DFT results

Crystal  Symmetry  Case  Functional  Result  measured
TaGe2  P6222  -  DFT-r2SCAN  modulus of elasticity in shear 117 GPa; Young's modulus (Y) 284 GPa  -
K2Hf2SnO7  Pnma  (001) surface  DFT-r2SCAN  E_vac − E_VBM 5.39 eV  -
NaLa2SbO6  P21/c  -  r2SCAN+U  bulk modulus B0 105 GPa  -
Sr23SiO24  Amm2  -  DFT-r2SCAN  atomic volume 17.2 Å³ per atom  -
Ni4Al3Si5 (nickel aluminum silicide)  R3m  -  OFR2  E_form -0.50 eV/atom  -
Mg2WMoN4  Pm  interstitial H  DFT-r2SCAN  binding energy (BE) of one additional H atom -0.88 eV; volume occupied by a single inserted H atom 3.8 Å³; ΔM_tot of the cell on adding one H atom 0.00 Bohr magnetons  -
Ba7Ir2O12  R32  double counting: following, kelvin: 600  r2SCAN+DMFT at 600 K, paramagnetic  largest long-time local moment (z component, paramagnetic DMFT) 1.42 Bohr magnetons  -
intermetallic WNiPd(102) slab  Pmmn  nonmagnetic calculation  DFT-r2SCAN  work function φ 5.08 eV  -
Na2Li8O5 (sodium lithium oxide)  P4/nmm  -  DFT-r2SCAN  bulk modulus B0 80 GPa  -
K3NaIr8Zn4Ge8  P4mm  -  r2SCAN+rVV10  bulk modulus B0 51 GPa  -
NiPt2  Pnma  -  DFT-r2SCAN  density ρ 17.74 g/cc; ΔE vs. competing phases 23 meV per atom; cohesive energy of the solid 5.44 eV/atom; density of states at the Fermi energy 0.89 per eV per atom  -
Ba9Ge4O  I4/m  -  DFT-r2SCAN  bulk modulus B0 27 GPa  -
MgIr3O6 (magnesium iridium oxide)  P21  -  DFT-r2SCAN  magnetic moment per atom 0.00 μB/atom  -
Rb2CdCl4  I4/mmm  -  DFT-HSE06  theoretical min. direct gap 5.07 eV; theoretical Eg (with SOC) 4.56 eV  -
ilmenite-type NaBiO3  -  -  r2SCAN+rVV10  atomic volume 14.0 Å³ per atom  volume 14.31 Å³/atom (diffraction)
Al2S3 (aluminum sulfide)  P-3m1  -  vdW-DF3-opt2  magnetic moment per atom 0.00 μB/atom  -
AgCu3I4 (silver copper iodide)  P-43m  -  DFT-r2SCAN  atomic volume 29.2 Å³ per atom  -
LuGeSe3  P-31c  neutral Se vacancy, Se-rich  HSE06+D3  formation enthalpy 2.70 eV  -
Ga3AlO6 (gallium aluminum oxide)  Cm  -  DFT-r2SCAN  E_form -2.39 eV/atom  -
LaMn2SiN  Cmcm  -  DFT-r2SCAN  modulus of elasticity in shear 73 GPa; Young's modulus (Y) 176 GPa  -
intermetallic Pt2CuSn4(10-14) slab  R-3m  -  DFT-r2SCAN  work function φ 4.42 eV  -
Hf5Be2C4 (hafnium beryllium carbide)  P63/mmc  -  DFT-r2SCAN  bulk modulus B0 205 GPa  -
AcVO4 (actinium vanadium oxide)  Pnma  -  G0W0 from r2SCAN (with r2SCAN's spin-orbit coupling added)  theoretical Eg^dir (G0W0+SOC) 6.07 eV; theoretical energy difference between the lowest direct and fundamental quasiparticle gaps (G₀W₀ including spin–orbit coupling) 0.00 eV  -
K8Sc9Zr18O18N18(001) slab  Cm  -  the study of adsorption in HSE06+D4 (starting from r2SCAN's structures)  ΔE_ads(CO) at the HSE06-D4 level -0.40 eV  -
BaCaMgTe3  C2/m  -  r2SCAN+rVV10  E_form -1.67 eV/atom  -
Mo26Sb  Im-3m  -  DFT (LDA)  E_form 0.02 eV/atom  -
Y2SiO4Te  Pbcm  -  G0W0 with spin-orbit coupling  theoretical bandgap 3.40 eV  -
Ba2WO5  Pnma  -  DFT-r2SCAN  density ρ 7.28 g/cc; ΔE vs. competing phases -23 meV per atom; cohesive energy of the solid 6.23 eV/atom  -
Mg5Mn2O8 (magnesium manganese oxide)  Immm  ion: Cu, by: interstitial, directions: 1  a learned potential (on structures that it relaxed and DFT didn't)  MLIP migration barrier of interstitial Cu along the lowest-energy path 5.63 eV  -
Li9WN5 (lithium tungsten nitride)  I-4  -  DFT-r2SCAN  modulus of elasticity in shear 58 GPa; Young's modulus (Y) 138 GPa  -
YNi3P3 (yttrium nickel phosphide)  I4/mmm  (109) surface plane, nonmagnetic calculation  DFT-r2SCAN  work function φ 4.23 eV  -
spinel Y2MgSe4  -  -  DFT-r2SCAN  theoretical bandgap 1.81 eV  -